Computed values

* Sc6In3PN2 in C2/m, no. 12: r2SCAN+SOC near-Fermi-level density of states (DOS, window half-width ≈ 0.4 eV) 0.406 states/eV per atom
* Heusler FeCo2In: GGA-PBEsol near-Fermi-level density of states (DOS, window half-width ≈ 0.2 eV) 0.348 states/eV per atom, mean Fermi speed 5.476 10⁵ m/s, spin polarization near the Fermi level 22.60 %, highest spin moment of any atom 2.839 μB
* Rh2O3(II)-type In2O3, +1.5% (001) biaxial strain: rev-vdW-DF2 computed smallest direct gap 0.840 eV [observed: unstrained In2O3 (cubic, Ia-3): band gap = 2.8 eV (direct)]
* Ga8NP7 in P-4m2, no. 115, using the Al8NP7 cell parameters: HSE computed Eg 1.44 eV
* CdP2 in I4_122, no. 98: GGA-PBEsol heat of formation -0.11 eV per atom
* B19 TiPd in Pmma: r2SCAN+SOC near-Fermi-level density of states (DOS, window half-width ≈ 0.2 eV) 1.032 states/eV per atom
* ordered Zr0.25Ti0.75C in Pmmm, no. 47: GGA-PBEsol heat of formation -0.87 eV per atom
* PdAl4Si in I41/amd: SevenNet-0 (machine-learned potential) lowest q = 0 optical phonon frequency ν_opt (minus sign if imaginary) 98.18 1/cm
* Sc4RhIn in P4/mmm, no. 123: HSE (remark: without LO-TO splitting) highest-frequency Γ mode without LO–TO splitting 284 1/cm
* In2Al2AsBi3 in P-4m2, no. 115: TPSS average volume per atom 33.1 Å³/atom
* Hg2CdSeTe2 in Imm2, at 3 GPa: GGA-PBEsol (remark: without LO-TO splitting) highest-frequency Γ mode without LO–TO splitting 190 1/cm
* SrCaMgP2 in Cmc21: GGA-PBEsol lowest q = 0 optical phonon frequency ν_opt (minus sign if imaginary) 89.39 1/cm
* RuNi2Ge3 in P4/mmm, no. 123: HISS near-Fermi-level density of states (DOS, window half-width ≈ 0.2 eV) 0.184 states/eV per atom
* ordered Cs0.5Rb0.5ZnP in P-3m1, no. 164: GGA-PBEsol elastic tensor component C13 10.29 GPa, elastic tensor component C33 61.44 GPa, elastic tensor component C44 17.09 GPa, ν_VRH 0.221, aggregate compressional wave velocity VP 4.184 km/s, shear sound speed (polycrystalline) 2.503 km/s
* Hf2SnSb3 in P-4m2, +2.25% biaxial strain in the (100) plane, other dimensions held: HISS near-Fermi-level density of states (DOS, window half-width ≈ 0.2 eV) 0.328 states/eV per atom, ΔE vs. the undeformed cell 16.21 meV/atom, direction-averaged in-plane stress σip (positive for tension) 4.659 GPa
* CaCo2GeP in I4mm, no. 107: GGA-PBEsol near-Fermi-level density of states (DOS, window half-width ≈ 0.2 eV) 0.680 states/eV per atom, VRH shear modulus G 76.51 GPa, polycrystalline Young's modulus (Hill) 188.5 GPa, elastic tensor component C11 225.8 GPa, elastic tensor component C12 65.36 GPa, elastic tensor component C13 80.77 GPa
* CaZn3Se4 in Pm: DSH computed Eg 3.00 eV
* ordered Hf0.5Zr0.5Cl2 in Pm, no. 6: optB88-vdW average volume per atom 21.2 Å³/atom
* Cu2MgSiSe2Te2 in C2: HSE heat of formation -0.54 eV per atom
* Hf8In in I4/mmm: r2SCAN-L average volume per atom 22.2 Å³/atom
* Hf2O in Pnnm, no. 58: r²SCAN average volume per atom 15.2 Å³/atom
* BaCaNi in P2_1/m, no. 11, -2% uniaxial deformation along [100]: r²SCAN lowest q = 0 optical phonon frequency ν_opt (minus sign if imaginary) 46.52 1/cm
* Nb3FeRh2 in P4/mmm, no. 123: HSE magnetization M 0.43 μB/atom
* chalcostibite CuSbS2, P = 2 GPa: sX-LDA computed Eg 1.55 eV [observed: CuSbS2 (Pnma) at ambient pressure: band gap = 1.4 eV (powder, diffuse reflectance)]